Calculated properties

At the DFT-r2SCAN level, HfN (P63/mmc) (+1% biaxial strain in the (0001) plane, other dimensions held) shows an electronic density of states at the Fermi level N(EF) of 0.256 states/eV per atom.

At the DFT-r2SCAN level, ZnSiN2 (P-6m2) shows an electronic density of states at the Fermi level N(EF) of 0.251 states/eV per atom and a Fermi-surface average of vF of 5.367 10⁵ m/s.

According to PBE+D3(BJ), ordered Sc2Se1.5Te1.5 (Cm) has an electronic density of states at the Fermi level N(EF) of 0.158 states/eV per atom.

At the DFT-r2SCAN level, CoSi2 (I4/mmm) shows an electronic density of states at the Fermi level N(EF) of 0.254 states/eV per atom, a Fermi-surface average of vF of 7.709 10⁵ m/s, a G_VRH of 88.77 GPa, a Young's modulus (Voigt–Reuss–Hill average) of 230.2 GPa, an energy relative to the fluorite phase of 432.8 meV per atom and a ν (Hill average) of 0.297. As measured, CoSi2 (Fm-3m) has a Young's modulus of 160 GPa.

At the TPSS level, Bi2RuFeO6 (R3) (+3% equibiaxial strain in (0001)) shows an electronic density of states at the Fermi level N(EF) of 0.625 states/eV per atom, a spin polarisation of the electronic states near the Fermi level of 27.33 % and a highest spin magnetic moment among all atomic sites of 3.718 μB.

According to DFT-PBE, ordered Hf0.25Zr0.75N (P4/mmm) has an electronic density of states at the Fermi level N(EF) of 0.314 states/eV per atom.

According to rev-vdW-DF2, CdIn (P-6m2) has an electronic density of states at the Fermi level N(EF) of 0.471 states/eV per atom, a Fermi-surface average of vF of 12.43 10⁵ m/s and an E − E(Cmmm) of 15.73 meV per atom.

At the r2SCAN+rVV10 level, PtNiSi2 (Pmc21) (+2% uniaxial strain along [010], other dimensions held) shows an electronic density of states at the Fermi level N(EF) of 0.262 states/eV per atom.

According to DFT-PBEsol, TaSi2 (Cmcm) has an electronic density of states at the Fermi level N(EF) of 0.436 states/eV per atom and an E − E(Fddd) of 190.0 meV per atom.

According to DFT-r2SCAN, PtRu2GaAl2 (Cmmm) (fixed PtNi2GaAl2 cell) has an electronic density of states at the Fermi level N(EF) of 0.196 states/eV per atom.

At the DFT-r2SCAN level, VN (Fm-3m) shows an electronic density of states at the Fermi level N(EF) of 0.869 states/eV per atom, a Fermi-surface average of vF of 4.449 10⁵ m/s, a G_VRH of 176.2 GPa, a Young's modulus (Voigt–Reuss–Hill average) of 450.3 GPa, a C11 of 660.5 GPa and a C12 of 177.3 GPa. In experiments on it, the shear modulus is 159 GPa (isotropic average) and the Young's modulus is 357 GPa (NaCl type). In experiments on VN (Fm-3m), the C11 is 533 GPa (film, line-focus acoustic microscopy) and the C12 is 135 GPa (film, line-focus acoustic microscopy).

According to DFT (LDA), VS2 (P-3m1) (on the lattice of HfS2) has an electronic density of states at the Fermi level N(EF) of 0.643 states/eV per atom, a Fermi-surface average of vF of 1.410 10⁵ m/s, a spin polarisation of the electronic states near the Fermi level of 84.96 % and a highest spin magnetic moment among all atomic sites of 1.134 μB.

At the RPBE level, Cu5NiSn2 (Amm2) (at p = 5 GPa) shows an electronic density of states at the Fermi level N(EF) of 0.375 states/eV per atom.

At the DFT-PBEsol level, RuNiAl2 (P4/mmm) (+3.6% [001] uniaxial strain) shows an electronic density of states at the Fermi level N(EF) of 0.358 states/eV per atom, a Fermi-surface average of vF of 5.338 10⁵ m/s, a strain energy of 12.03 meV per atom and a stress along the uniaxial loading direction (positive for tension) of 8.178 GPa.

At the AM05 level, CoNi3Sn4 (R3) shows an electronic density of states at the Fermi level N(EF) of 0.557 states/eV per atom.

At the DFT-PBEsol level, Hf3Ti3AuAl2 (Amm2) shows an electronic density of states at the Fermi level N(EF) of 0.882 states/eV per atom.